Calculated properties

According to OFR2, In<sub>2</sub>Ag<sub>2</sub>Te<sub>3</sub>Se [#5] has a volume per atom of 31.6 Å³ per atom.

At the PET-OMat-S+D3(BJ) (machine-learned potential) level, SnZrHf<sub>2</sub>Se<sub>8</sub> [#156] (+1.2% [11-20]/[0001] shear strain) shows a lowest zone-center optical phonon frequency (negative if imaginary) of 17.32 cm-1.

At the r2SCAN+SOC level, BiSr<sub>3</sub>Br<sub>3</sub> [#221] shows a computed direct gap E<sub>g</sub>,dir of 1.396 eV.

According to evGW0@PBEsol, AlGeO<sub>3</sub> [#162] (under an applied pressure of 10 GPa) has a computed band gap of 7.00 eV.

At the r2SCAN level, ZrKAsO<sub>5</sub> [#15] shows a lowest zone-center optical phonon frequency (negative if imaginary) of 68.08 cm-1, an orientationally averaged electronic relative permittivity ε<sub>r</sub>,∞ of 3.374 and a n<sub>avg</sub> (long-wavelength limit, mean over directions) of 1.837.

At the HSE06 level, Eu<sub>2</sub>O<sub>2</sub>Se [#164] (-3% strain applied along the [11-20] axis) (remark: doubtful) shows a computed band gap of 0.78 eV.

At the r2SCAN+D3(BJ) level, Mo<sub>3</sub>WSe<sub>8</sub> [#187] (+1.5% strain along [11-20], no Poisson relaxation) shows a strain energy of 2.634 meV per atom and a uniaxial normal stress (compression negative) of 2.697 GPa.

According to LDA, Hf2PdPt3 [P4mm] (remark: doubtful: it includes the strain energy of another functional's geometry) has a formation energy from the elements of -0.97 eV atom⁻¹.

According to PBEsol, Bi<sub>2</sub>ScO<sub>4</sub>Br [#123] has a conduction-band effective mass of 0.23 m0.

At the r2SCAN level, Ca2ZnWO6 [I4/m] shows a formation energy from the elements of -2.67 eV atom⁻¹.

According to r2SCAN, MgSr<sub>2</sub>N<sub>6</sub>C<sub>6</sub>O<sub>6</sub> [#148] has a volume per atom of 10.6 Å³ per atom.

According to PET-OMAD-S (machine-learned potential), SrCaAg2 [P4/mmm] has a C44 of 18.92 GPa, a Poisson's ratio (Hill) of 0.281, a longitudinal sound velocity v<sub>l</sub> (polycrystalline) of 3.282 km/s, a polycrystalline shear wave velocity of 1.812 km/s and a Debye temperature from elastic constants of 202.4 K.

According to PBEsol, YCuAg3Zn2 [Fmm2] has a B<sub>0</sub> of 105 GPa.

At the PBEsol level, Cr<sub>8</sub>Ta<sub>3</sub>Zr [#115] shows a formation energy from the elements of -0.10 eV atom⁻¹.

According to HSE06, PbHgS<sub>2</sub> [#115] (under an applied pressure of 1 GPa) has a computed direct gap E<sub>g</sub>,dir of 1.644 eV.

According to HSE06, Ga<sub>3</sub>AuBa [#107] has a B<sub>0</sub> of 59 GPa.

According to HSE06, Ta3Pt4Cu [Pmmm] has a density of states within about 0.2 eV of the Fermi energy of 0.431 states/eV per atom, a Voigt–Reuss–Hill shear modulus of 99.81 GPa, a Young's modulus E in the Hill approximation of 264.5 GPa, a Poisson's ratio (Hill) of 0.325, a longitudinal sound velocity v<sub>l</sub> (polycrystalline) of 4.557 km/s and a polycrystalline shear wave velocity of 2.321 km/s.

At the PET-OMAD-S (machine-learned potential) level, Ti3Au [Cmcm] shows a volume per atom of 16.4 Å³ per atom. Measurements on Ti3Au (Pm-3m) find a volume of 17.83 Å³/atom (diffraction).

According to r2SCAN, SnGe<sub>4</sub>Se<sub>2</sub>Te<sub>3</sub> [#8] has a formation energy from the elements of -0.12 eV atom⁻¹.

At the PBEsol level, AlZnV<sub>4</sub>N<sub>2</sub> [#187] shows a bulk resistivity at room temperature of 27.4 μΩ-cm.

According to GAM, AlTi<sub>2</sub>InSb<sub>4</sub> [#160] has a formation energy from the elements of 0.32 eV atom⁻¹.

At the PBEsol level, Ti10CdIn [C2/m] (-2% uniaxial strain along [100]) shows a lowest zone-center optical phonon frequency (negative if imaginary) of 73.77 cm-1.

At the HSE06 level, W<sub>3</sub>Ta<sub>2</sub>Ti [#123] (remark: doubtful: it includes the strain energy of another functional's geometry) shows a formation energy from the elements of 0.01 eV atom⁻¹.

At the r2SCAN level, Al<sub>4</sub>Ga<sub>3</sub>P<sub>7</sub> [#119] (at the lattice parameters of Ga<sub>3</sub>Al<sub>4</sub>As<sub>7</sub>) shows an average nearest-neighbor distance of 2.455 angstrom and an avg. NN distance at the P site (4 neighbors) of 2.457 angstrom.